Calculated properties

Q: What does HSE give for monoclinic FeAsO4?
A: The computed direct band gap is 4.14 eV and the computed SOC-corrected band gap is 4.13 eV.

In the lab, Li3Sb (Fm-3m) shows a band gap of 1.25 eV (β). In the lab, Li3Sb (Fm-3m) shows a smallest direct gap of 3.1 eV (film, optical).
Q: What does HSE give for β-Li3Sb?
A: The computed direct band gap is 3.11 eV and the computed SOC-corrected band gap is 0.99 eV.

Q: What does HSE give for MgS2O7 (space group No. 2)?
A: The computed direct band gap is 7.87 eV.

Task: estimate the HSE result for Cu2InAlSeS3 (space group No. 1).
Answer: computed direct band gap 1.88 eV

Q: What does HSE give for MgHgSn2As4 (space group No. 82)?
A: The computed direct band gap is 0.46 eV and the computed SOC-corrected band gap is 0.34 eV.

As measured, Cu2GeS3 (Cc) has a band gap of 1.59 eV (exciton photoluminescence) and a band gap of 1.65 eV (powder, 295 K, quantum-efficiency edge).
Task: estimate the HSE result for monoclinic Cu2GeS3.
Answer: computed direct band gap 1.18 eV and computed SOC-corrected band gap 1.18 eV

Task: estimate the HSE result for PrMnO4 (space group No. 141) (remark: 4f levels left out).
Answer: computed direct band gap 3.37 eV and computed SOC-corrected band gap 3.21 eV

Q: What does HSE give for In2TeS4 (space group No. 87)?
A: The computed direct band gap is 2.71 eV and the computed SOC-corrected band gap is 2.42 eV.